Crystal; Symmetry; System; observed; Method; Remark; Result
HfNb4N5; I4/mmm, no. 139; -; -; DFT-PBEsol; -; computed band-gap energy 0.00 eV
K2MnPI; Ima2, no. 46; non-spin-polarized; -; DFT-PBE; -; computed band-gap energy 0.00 eV
Ga4As2N3Sb3; Cm, no. 8; -; -; PET-MAD-S 1.6 (machine-learned potential); without LO-TO splitting; highest phonon wavenumber at q = 0 (without LO–TO splitting) 732 cm-1
Sn7Si5; P3m1, no. 156; (0001) biaxial strain, ε = -3%; -; revPBE; -; DOS near EF (about ±0.4 eV) 0.162 states/eV per atom
ZrMoN2; P-3m1; at 2.5 GPa; -; DFT (LDA); -; volume per atom 10.6 Å³ per atom
InNbS2Se2; Pm; -; -; rev-vdW-DF2; -; volume per atom 24.2 Å³ per atom
ordered In0.5Ga0.5N; P3m1, no. 156; -; -; DFT (LDA); -; hole conductivity effective mass (directional harmonic mean) 0.199 m₀
Ga6P5As; Cm; -; -; GFN1-xTB (tight binding); -; Debye characteristic temperature from elastic data 361.6 K
silicon dioxide (SiO2); C2/c, no. 15; -; SiO2 (P42/mnm): optical gap 8.75 eV (single crystal, 290 K, optical absorption threshold); DFT-r2SCAN; -; computed minimum vertical band gap 6.208 eV
LaLuF6; P2/m, no. 10; +1.6% axial strain in the [010] direction; -; HSE06@PBE; doubtful: the result may have an error that comes from the set-up or the analysis; computed minimum vertical band gap 11.05 eV
ordered GeS0.25Se0.25Te0.5; Pm, no. 6; -; -; rSCAN; doubtful: it includes the strain energy of another functional's geometry; formation energy from the elements -0.09 eV/atom
C1b MnPtSn; -; -; ordered moment 3.52 μB (cubic half-Heusler, for Mn, 2 K, powder neutron diffraction); DFT-PBEsol; -; "DOS near EF (about ±0.2 eV) 0.616 states/eV per atom; mean magnitude of the group velocity on the Fermi surface 5.118 10⁵ m/s; degree of spin polarisation around EF -19.67 %; maximum spin magnetic moment on a single atom 3.591 Bohr magnetons"
ZnCd2Hg3S3Te3; Cm, no. 8; +1% (001) biaxial strain, out-of-plane dimension fixed; -; PBE0; -; computed minimum vertical band gap 0.807 eV
Mg2Pb3S4Se; Imm2, no. 44; (001) biaxial strain, ε = +2%; -; DFT-PBEsol; -; volume per atom 23.8 Å³ per atom
ordered GaSe0.5S0.5; -; sheet; -; DFT-PBE; doubtful; electron affinity (EA) 3.94 eV
ordered Hf2In0.5Al0.5C; P-6m2, no. 187; -; -; PET-OMat-S (machine-learned potential); -; "Hill shear modulus 90.70 GPa; modulus of elasticity (Hill average) 221.4 GPa; single-crystal elastic constant C11 265.9 GPa; single-crystal elastic constant C12 66.44 GPa; single-crystal elastic constant C13 70.10 GPa; single-crystal elastic constant C33 244.1 GPa"
B-tantalum(V) oxide; -; -; Ta2O5 (Pmmm): volume 12.73 Å³/atom (diffraction); DFT-PBE; -; volume per atom 12.4 Å³ per atom
W3TaSe6Te2; Pmm2, no. 25; -; -; PBE+D3(BJ); -; volume per atom 21.4 Å³ per atom
Ga2AsBr; R3m, no. 160; (0001) biaxial strain, ε = +0.5%; -; rev-vdW-DF2; without LO-TO splitting; highest phonon wavenumber at q = 0 (without LO–TO splitting) 263 cm-1
ordered In0.75Al0.25Sb0.25P0.75; Pmm2, no. 25; -; -; DFT-PBE; -; formation energy from the elements -0.23 eV/atom
magnesium dichloride (MgCl2); P4_2/mnm, no. 136; -; MgCl2 (P-3m1): volume 22.68 Å³/atom (diffraction); SCAN; -; volume per atom 21.5 Å³ per atom
Ti6C5N; C2/m, no. 12; -; -; DFT (LDA); -; formation energy from the elements -1.17 eV/atom
cesium silver antimony iodide (Cs2AgSbI6); P4/mmm, no. 123; at 2 GPa; -; DFT-PBE; -; "a-axis lattice constant 5.911 angstrom; cell length c 11.76 angstrom; mass density 5.079 g cm⁻³; average nearest-neighbor distance 3.148 angstrom; shortest Sb–X distance (X in the first shell) 2.951 angstrom; longest Sb–X distance (X = first-shell neighbor) 2.955 angstrom"
palladium (Pd); -; -; bulk modulus 180 GPa (fcc); rev-vdW-DF2; -; B0 182 GPa